Experiment gives AlGa3N4 (alloy, P63mc) a band gap of 3.95 eV (film, 106 nm, 300 K, spectroscopic ellipsometry). When AlGa$_{3}$N$_{4}$ (Cm, No. 8) is calculated with PBE0@PBE, the calculated smallest direct gap is 4.588 eV.
When Hf$_{2}$ZrSnO$_{8}$ (C2/m, No. 12) is calculated with r2SCAN+rVV10, the calculated smallest direct gap is 3.001 eV.
We ran HSE06@PBE on Mg$_{2}$SSe (R$\bar{3}$m, No. 166) (biaxially strained by -2.4% in the (11$\bar{2}$0) plane) and found that its calculated smallest direct gap is 3.833 eV.
We ran r2SCAN+D3(BJ)-ATM on Au$_{2}$In$_{2}$SeS$_{3}$ (C2, No. 5) and found that its calculated smallest direct gap is 1.767 eV.
Experimentally, HfO2 (phase not stated) has a smallest direct gap of 5.9 eV. We ran r²SCAN on OI-hafnium oxide and found that its calculated smallest direct gap is 4.535 eV.
When a sheet of WSSe (uniaxially strained by -0.75% along a shortest lattice vector) is calculated with PW91, the calculated smallest direct gap is 1.886 eV.
When Ge$_{2}$BiSbTe$_{5}$ (Cm, No. 8) (biaxially strained by -1.5% in the (001) plane) is calculated with r2SCAN+rVV10, the calculated smallest direct gap is 0.350 eV.
We ran r²SCAN on Sc$_{3}$Y$_{3}$AlN$_{7}$ (Cm, No. 8) and found that its calculated smallest direct gap is 1.321 eV.
Experimentally, unstrained GaN (2H, P63mc) has a band gap of 3.44 eV (direct). When gallium nitride (biaxially strained by +1.6% in the (10$\bar{1}$0) plane) is calculated with GW (G0W0@PBEsol), the calculated smallest direct gap is 2.525 eV.
We ran GGA-PBEsol on GeC3O8 (C2) (+3% uniaxial strain along [100]) and found that its calculated smallest direct gap is 4.177 eV.
We ran HSEsol on HfZrS2Se2 (C2) and found that its calculated smallest direct gap is 2.725 eV.
When FeSi-type cobalt monosilicide ((001) biaxial strain, ε$_{∥}$ = +1%, ε$_{⊥}$ = 0) is calculated with PBEsol0, the calculated smallest direct gap is 0.797 eV.